At the WC level, cubic perovskite BaMoO3 (space group Pm-3m) (at 15 GPa) shows a density of states within about 0.2 eV of the Fermi level of 0.348 states/eV per atom. According to GGA-PBEsol, a two-dimensional crystal of CdF2 (remark: doubtful) has a hole mass (harmonic mean over directions) of 1.763 m_e. At the LDA level, SnGeS2 (space group No. 31) shows a shear modulus (Hill average) of 29.12 GPa, a Young's modulus (Hill average) of 72.25 GPa and a Poisson's ratio (Hill average) of 0.241. According to GGA-PBEsol, zinc-blende ZnS (+3% shear strain between [110] and [001]) has a mean distance to the nearest neighbour of 2.312 Å, a shortest distance from Zn to its first shell of neighbours of 2.312 Å and a longest distance from Zn to its first shell of neighbours of 2.330 Å. At the GGA-PBEsol level, Cs2LiBiCl6 (space group No. 123) shows a theoretical smallest direct gap of 1.319 eV. According to SevenNet-l3i5 (machine-learned potential), Sc6GaN7 (space group No. 71) (-1% biaxial strain in the (001) plane) has an energy relative to the unstrained cell of 3.033 meV/atom and a mean in-plane stress, positive in tension of -4.348 GPa. At the MACE-MPA-0 (machine-learned potential) level, CdHgSSe (space group No. 156) (+2% biaxial strain in the (0001) plane) shows an energy relative to the unstrained cell of 5.078 meV/atom and a mean in-plane stress, positive in tension of 1.397 GPa. At the GGA-PBE level, 2H-CuGaO2 (-1.5% biaxial strain in the (0001) plane) shows a volume of 11.2 Å³ per atom. When unstrained CuGaO2 (R-3m) is measured, the volume is 11.32 Å³/atom (diffraction). At the r2SCAN+D3(BJ) level, NbReS2Se2 (space group No. 187) (-2% uniaxial strain along [1-100]) shows a volume of 19.8 Å³ per atom. At the revPBE+D3(BJ) level, Li2ClBr (space group No. 156) (+2% biaxial strain in the (0001) plane) shows an energy relative to the unstrained cell of 1.846 meV/atom and a mean in-plane stress, positive in tension of 0.685 GPa. According to PBE+D3(BJ), InTe (space group No. 12) (at 1.5 GPa) has a density of states within about 0.2 eV of the Fermi level of 0.311 states/eV per atom and a mean Fermi velocity of 5.954 10⁵ m/s. According to LDA, Li7TaO6 (space group No. 146) (-1% uniaxial strain along [0001]) has a lattice constant a of 5.461 Å, a lattice constant c of 14.27 Å, a density of 4.401 g/cm³, a mean distance to the nearest neighbour of 1.886 Å, a shortest distance from O to its first shell of neighbours of 1.827 Å and a longest distance from O to its first shell of neighbours of 2.047 Å. At the GGA-PBE level, rock-salt NaBr (remark: without LO-TO splitting) shows a top optical phonon of 126 cm⁻¹. As measured, NaBr (Fm-3m) has a highest zone-centre phonon of 135 cm⁻¹ (film, far-infrared transmission). According to GGA-PBEsol, MnSi2O5 (space group No. 15) (no spin) has a lattice constant a of 6.954 Å, a lattice constant b of 7.754 Å, a lattice constant c of 6.635 Å, a density of 4.157 g/cm³ and a mean distance to the nearest neighbour of 1.684 Å. As measured, MnSi2O5 (C2/c) has a = 6.332, b = 8.161, c = 6.583 Å (single crystal, 293 K, single-crystal X-ray diffraction, on the paper's own axes). At the GGA-PBE level, CdHgTe2 (space group No. 115) shows an energy of formation of -0.32 eV per atom. At the MACE-MPA-0 (machine-learned potential) level, Li2SrTa2Te7 (space group No. 139) shows a volume of 28.3 Å³ per atom. According to PET-OMat-S (machine-learned potential), Cd2SSe (space group No. 115) (-2% uniaxial strain along [100]) has a lowest optical phonon at the zone centre (negative if imaginary) of 47.32 cm⁻¹. At the WC level, Ni2Ge (space group No. 194) (-1% biaxial strain in the (0001) plane) shows a volume of 11.4 Å³ per atom. At the PBE+D3(BJ) level, B1 ZnO (+1.5% shear strain between [110] and [001]) shows a theoretical band gap of 0.86 eV. In the lab, unstrained ZnO (P63mc) shows a band gap of 3.37 eV (powder, 10 K, photoluminescence). At the SevenNet-0 (machine-learned potential) level, Zn4SnSiO8 (space group No. 82) (on the lattice of Zn4GeSiO8) shows a bulk modulus of 101 GPa. According to PBE+D3, SnGeSi4N8 (space group No. 6) (+2.4% uniaxial strain along [100]) has a hole mass (harmonic mean over directions) of 1.284 m_e. At the GGA-PBE level, DyFe6Ge6 (space group Cmcm) shows an energy of formation of -0.28 eV per atom. According to PET-OMat-S (machine-learned potential), AlVC2 (space group R3m) has a lowest optical phonon at the zone centre (negative if imaginary) of 189.7 cm⁻¹. According to PBE+D3(BJ), Pb2CO2 (space group I-4m2) has a density of 9.203 g/cm³, a mean distance to the nearest neighbour of 2.169 Å, a lattice constant a of 3.690 Å and a mean distance from the Pb site to its 4 nearest neighbours of 2.209 Å.